DFT results

## Rb$_{2}$U$_{3}$NbO$_{12}$ (rubidium uranium niobium oxide) [C2/m, monoclinic]
r2SCAN+U results
volume: 18.4 Å³ per atom

## CsRb$_{2}$Pb$_{2}$F$_{7}$ (cesium rubidium lead fluoride) [C2/m, monoclinic]
r2SCAN results
volume: 22.8 Å³ per atom

## orthorhombic CaHfO$_{3}$
r2SCAN results
volume: 12.7 Å³ per atom

## Y2MgZn4Ga3 [P-4m2]
r2SCAN results
volume: 18.5 Å³ per atom

## Rb6I5Br [C2/m]
r2SCAN+rVV10 results
volume: 47.2 Å³ per atom

## BaTeSe [Imm2, orthorhombic]
r2SCAN+rVV10 results
volume: 35.2 Å³ per atom

## CsLaTiO$_{4}$ (cesium lanthanum titanium oxide) [P2$_{1}$/m, monoclinic]
r2SCAN results
volume: 20.8 Å³ per atom

## Sc$_{3}$ZrRh intermetallic [C2/m, monoclinic]
r2SCAN results
volume: 21.1 Å³ per atom

## L12 PdAu$_{3}$
r2SCAN results
volume: 16.8 Å³ per atom

## Rb3NaHg2H8 [P-3m1]
r2SCAN results
volume: 18.9 Å³ per atom

## RbKAgI$_{3}$ (rubidium potassium silver iodide) [P2$_{1}$/m, monoclinic]
r2SCAN+rVV10 results
volume: 41.5 Å³ per atom

## Y$_{3}$Rh$_{2}$In$_{4}$ intermetallic [P$\bar{6}$, hexagonal]
r2SCAN results
volume: 22.4 Å³ per atom

## KTlF2 [P21/m]
r2SCAN results
volume: 20.2 Å³ per atom

## Ba$_{2}$ZnSbN [P2$_{1}$/m, monoclinic]
r2SCAN+rVV10 results
volume: 28.3 Å³ per atom

## La$_{2}$Pd$_{4}$As$_{3}$P [P$\bar{4}$m2, tetragonal]
r2SCAN results
volume: 19.3 Å³ per atom

## TiWN2 [P4/mmm]
r2SCAN results
volume: 9.8 Å³ per atom

## CaCu$_{2}$Sb$_{2}$ (calcium copper antimonide) [I4/mmm, tetragonal]
r2SCAN results
volume: 22.0 Å³ per atom

## C7H8BrNO [P-1]
r2SCAN+rVV10 results
volume: 10.2 Å³ per atom

## PdAu$_{2}$Ga$_{8}$ intermetallic [C2/m, monoclinic]
r2SCAN results
volume: 17.7 Å³ per atom

## SrAg$_{2}$VS$_{4}$ (strontium silver vanadium sulfide) [I222, orthorhombic]
r2SCAN results
volume: 22.2 Å³ per atom

## CuZn2F8 [C2/m]
r2SCAN results
volume: 11.2 Å³ per atom

## Fr4RbHg3F12 [Im-3m]
r2SCAN results
volume: 21.0 Å³ per atom

## Zr [P6$_{3}$/mmc, hexagonal]
r2SCAN results
volume: 23.6 Å³ per atom
measured: Zr (Im-3m): volume 23.72 Å³/atom (diffraction)

## Hf$_{3}$VS$_{8}$ (hafnium vanadium sulfide) [C2/m, monoclinic]
r2SCAN+rVV10 results
volume: 21.9 Å³ per atom